{"compound": "Pb5SnZnSe7", "space_group": "#160", "system": "at 1.5 gigapascals", "method": "r2SCAN", "ΔV/V0 [%]": -3.679}
{"compound": "V2NiRu7Si6", "space_group": "Fmm2", "system": "-2.25% biaxial strain in the (001) plane, other dimensions held", "method": "PBEsol", "DOS within ~0.4 eV of EF [states/eV per atom]": 0.533, "strain energy [meV atom⁻¹]": 26.18, "avg. in-plane stress (+ = tension) [GPa]": -15.71}
{"compound": "RhCo3Ni2Al6", "space_group": "#139", "method": "MACE-MPA-0 (machine-learned potential)", "arithmetic mean of the Voigt and Reuss shear moduli [GPa]": 89.16, "E_Hill [GPa]": 229.9, "single-crystal elastic constant C11 [GPa]": 322.6, "single-crystal elastic constant C12 [GPa]": 82.13, "single-crystal elastic constant C13 [GPa]": 143.6, "single-crystal elastic constant C33 [GPa]": 252.0}
{"compound": "LaRu2Ge", "space_group": "#63", "method": "BLYP", "DOS within ~0.2 eV of EF [states/eV per atom]": 0.670}
{"compound": "Nb2Ti3Mo4", "space_group": "#164", "method": "SevenNet-l3i5 (machine-learned potential)", "K0 [GPa]": 168}
{"compound": "trirutile CuTa2O6", "method": "PBEsol+U", "largest on-site spin moment [μB]": 0.738}
{"compound": "Pt4PdNi5", "space_group": "#123", "method": "LDA", "DOS within ~0.2 eV of EF [states/eV per atom]": 1.695, "spin polarisation of the electronic states near the Fermi level [%]": -34.44, "arithmetic mean of the Voigt and Reuss shear moduli [GPa]": 99.44, "E_Hill [GPa]": 263.8, "single-crystal elastic constant C11 [GPa]": 420.0, "single-crystal elastic constant C12 [GPa]": 173.6}
{"compound": "wurtzite HgS", "method": "Stillinger-Weber (force field)", "arithmetic mean of the Voigt and Reuss shear moduli [GPa]": 24.23, "E_Hill [GPa]": 65.04, "single-crystal elastic constant C11 [GPa]": 102.8, "single-crystal elastic constant C12 [GPa]": 54.03, "single-crystal elastic constant C13 [GPa]": 49.03, "single-crystal elastic constant C33 [GPa]": 107.8}
{"compound": "C4H9NO2Se", "space_group": "P-1", "method": "DD-r²SCANH", "theoretical electronic band gap [eV]": 6.82}
{"compound": "In3AuAl3Ge2", "space_group": "P-62m", "system": "+1.2% biaxial strain in the (10-10) plane", "method": "r2SCAN", "cell volume per atom [Å^3/atom]": 20.3}
{"compound": "Ti2CrMo", "space_group": "#123", "system": "in the V2CrMo lattice", "method": "PBEsol", "magnetic moment per atom [μB/atom]": 0.25}
{"compound": "beta-MoB", "system": "+0.8% [010] uniaxial strain", "method": "r²SCAN+D3(BJ)-ATM", "cell volume per atom [Å^3/atom]": 10.3, "experiment": "unstrained MoB (I41/amd): volume = 10.23 Å³/atom (diffraction)"}